Formula & Theory & Computed smallest direct band-gap energy E$_g$,dir [eV] & Computed energy gap including spin-orbit interaction [eV] & Density [g/cc] & ΔE vs. competing phases [meV per atom] & lab value \\
\hline
elpasolite BiAgCs$_2$Br$_6$ & HSEsol & 3.14 & 1.68 & 5.02 & -6 & band gap = 2.19 eV (double perovskite); BiAgCs2Br6 (Fm-3m): smallest direct gap = 2.5 eV (film, optical absorption) \\